Simulation summary

crystal  space group  method  result  expt.
cesium lead chloride (CsPbCl3)  #140  r2SCAN+rVV10  volume per atom 34.6 Å³/atom  CsPbCl3 (Pm-3m): volume 35.22 Å³/atom (diffraction)
MoHfCaO6  #18  HSE06  calculated direct gap E_g^dir 4.55 eV  -